La2Au3AgAl4 in C222, lead at the aluminum position (site 2 of 3), 1/12 substitution by BLYP (remark: doubtful: it includes the strain energy of another functional's geometry) → substitution energy 1.43 eV
Na2TiGeO5 in P4/nmm, neutral antisite titanium on the germanium sublattice, 36-atom host supercell by HSE06 hybrid DFT → mean radial shift ⟨Δr⟩ of the defect's first neighbours (negative if inward) 0.052 Å, maximum atomic displacement in the host lattice 0.052 Å
Ti2Al3, (100) film, about 8 Å thick ({110} on the underlying cubic axes), with Mg for the outermost Al by DFT (PBEsol) → average nearest-neighbour interatomic distance 2.710 Å, vertical distance between the top and bottom atoms 7.649 Å, nearest-neighbour separation between a substitutional atom and the host film 2.909 Å
CaPd6In6 in C2/m, neutral vacant indium site (14-fold site), relative to the pure elements, supercell of 26 atoms by PET-OMat-S (machine-learned potential) → energy of formation 1.50 eV
CsBaIrH6 in F-43m, (110) surface, slab thickness = 8.8 Å by r2SCAN meta-GGA → theoretical bandgap energy 2.78 eV
Cu2CdSiS2Te2 in C2, arsenic at the tellurium position, 1/8 substitution by vdW-DF2 (remark: doubtful: it includes the strain energy of another functional's geometry) → substitution energy 0.60 eV
Fr2AgAuCl6 in I4/mmm, (100) surface, slab thickness = 14.5 Å by SCAN+rVV10 → electron affinity 4.96 eV
Pd3Ni in C2/m, iron at the palladium position (site 1 of 3), 1/24 substitution by N12 (remark: doubtful: it includes the strain energy of another functional's geometry) → substitution energy -0.43 eV
GaAl2AsSb2 in I-4m2, (100) surface, slab thickness = 10.6 Å by HISS → ionization potential 5.38 eV
YbNi4Cd in F-43m, iron at the nickel position, 1/16 substitution by OFR2 (remark: 4f moments left out) → spin polarisation near the Fermi level -17.46 %, largest single-site spin moment (m_max) 2.732 μ_B
Nb4SiBi2, (100)-oriented slab, thickness t ≈ 10 Å (ordered-cell indices), Ti substitution at the outermost Nb sites by HSE06 hybrid DFT → density of electronic states g(E) within roughly 0.2 eV on either side of the Fermi level 0.556 states/eV per atom
YPd7Si2 in I4/mmm by r2SCAN+D3(BJ)-ATM → density of electronic states g(E) within roughly 0.4 eV on either side of the Fermi level 0.287 states/eV per atom
SrCa4Ag2 in P21/m, (100) surface, 7.7 Å film by HSE06 hybrid DFT → workfunction 3.00 eV
La6IrO12 in R-3, neutral vacant oxygen site (next to 1 Ir), relative to the pure elements, supercell of 38 atoms by vdW-DF-C09 (remark: doubtful: it includes the strain energy of another functional's geometry) → energy of formation 3.42 eV
Mg4Zn2S4TeSe in Cm by DFT (PBEsol) → B0 57 GPa
SrCaI4 in P2/m, sheet, 1 layer by rVV10 (remark: doubtful) → electron effective mass 0.59 m₀
MgCdZn2O4 in P-42m, neutral antisite cadmium on the zinc sublattice, 32-atom host supercell by HSE06 hybrid DFT → theoretical largest energy gap near the Fermi level 2.331 eV, theoretical gap between the highest occupied and lowest unoccupied levels 2.331 eV
Cs2TiF4Cl2 in C2/m, (010) surface, slab thickness = 3.4 Å by HISS+SOC → ionization potential 8.46 eV
Ge2SnF8 in C2/m, two-dimensional structure, 1-layer by rVV10 → ionization potential 7.39 eV
MgAg5Zn2 in I4/mcm, neutral vacant zinc site, relative to the pure elements, supercell of 32 atoms by r2SCAN+SOC (remark: doubtful: it includes the strain energy of another functional's geometry) → energy of formation 0.41 eV
CdSn2O2Br2, two-dimensional structure by TASK → electron affinity 2.44 eV
TaNb5Co7 in R3m by rVV10 → density of electronic states g(E) within roughly 0.4 eV on either side of the Fermi level 1.279 states/eV per atom
anatase-type ZrO2, (110) surface, slab thickness = 5.7 Å by DFT-LDA → theoretical lowest direct bandgap 3.783 eV [experiment: bulk ZrO2 (monoclinic, P21/c): smallest direct gap = 5.3 eV (electron energy loss spectroscopy)]
In5P2AsSb2 in F222, iron at the indium position (next to 4 Sb), 1/15 substitution by AM05 (remark: doubtful: it includes the strain energy of another functional's geometry) → substitution energy 1.59 eV
YCuW2O8 in P2/c, Mn substituting for Cu, 1 in 4 by r2SCAN meta-GGA → a-axis lattice constant 5.037 Å, lattice parameter b 5.752 Å, lattice parameter c 10.80 Å, mean distance between the dopant and its 4 nearest neighbours 2.124 Å, relative change in volume per atom -1.208 %
NpAu2Si2 in I4/mmm, (100) surface, slab thickness = 8.3 Å by DFT-LDA → net magnetization 0.84 Bohr magnetons per atom
Ni2AgCuAl6 in P3m1, neutral vacant nickel site (site 1 of 2), relative to the pure elements, supercell of 40 atoms by DFT (PBEsol) → energy of formation 1.99 eV
Ti2WGe2 in P4/mbm, neutral H interstitial, 30-atom cell by r2SCAN+SOC → density of electronic states g(E) within roughly 0.4 eV on either side of the Fermi level 0.411 states/eV per atom
hexagonal Mn3Ga, sodium at the manganese position, 1/18 substitution by r2SCAN meta-GGA (remark: not the ground state) → a-axis lattice constant 5.525 Å, lattice parameter c 4.471 Å, mean distance between the dopant and its 12 nearest neighbours 2.807 Å, relative change in volume per atom 2.285 %
CdCoOS in P4/nmm, (100) surface, slab thickness = 11.2 Å by HSE06 hybrid DFT (remark: doubtful: the run may have ended in a false, metastable or unconverged electronic or spin state) → net magnetization 0.55 Bohr magnetons per atom
CoAl3 in P63/mmc by PET-OMat-S (machine-learned potential) → heat of formation -0.40 eV/atom [experiment: CoAl3 (phase not stated): formation enthalpy = -36.4 kcal/mol (298 K)]
AcSbOSe2 in P4/nmm by SevenNet-l3i5+D3(BJ) (machine-learned potential) → heat of formation -1.68 eV/atom